Calculated properties

orthorhombic ordered CoS0.25Se0.5Te0.25 (space group #21) by PBEsol -> volume 16 Å³/atom
monoclinic C4H10F4GeS2 (space group #14), external pressure of 3 GPa by SevenNet-0+D3(BJ) (machine-learned potential) -> volume 9 Å³/atom [experiment: C4H10F4GeS2 (P21/c) at ambient pressure: volume = 10.28 Å³/atom (120 K, diffraction)]
Mn2Mg5Ga (space group Pbam) by PBEsol -> lowest optical phonon at the zone centre (negative if imaginary) 51.72 cm⁻¹
monoclinic zirconium tin platinum selenide ZrSnPt2Se8 (space group #12) by r2SCAN+rVV10 -> formation energy -0.7 eV/atom
orthorhombic ordered Ta1.5Nb0.5WPt (space group #25) by PBEsol+DMFT -> theoretical band gap 0.0 eV
hexagonal titanium diboride by r2SCAN -> bulk modulus 261 GPa [experiment: bulk modulus = 244 GPa]
orthorhombic intermetallic Fe2CoNi5 (space group #47) by SevenNet-0 (machine-learned potential) -> volume 11 Å³/atom
AgAuNiBi (space group P3m1) by HSE06 (remark: without LO-TO splitting) -> highest zone-center phonon 207 cm-1
orthorhombic ordered VS0.5Se1.5 (space group #31), biaxially strained by -1.5% in the (001) plane by r2SCAN+rVV10 -> spin polarisation near the Fermi level 65.16 %, largest spin moment on one atom 1.271 μB, energy relative to the unstrained cell 4.244 meV/atom, mean in-plane stress, positive in tension -2.143 GPa
Zr3W (space group Immm) by RPA@r2SCAN -> formation energy 0.1 eV/atom
VPtS4 (space group P-3m1) by LDA -> theoretical band gap 0.0 eV
FeAu2Ag6 (space group C2/m) by MACE-MPA-0 (machine-learned potential) -> lowest optical phonon at the zone centre (negative if imaginary) 60.34 cm⁻¹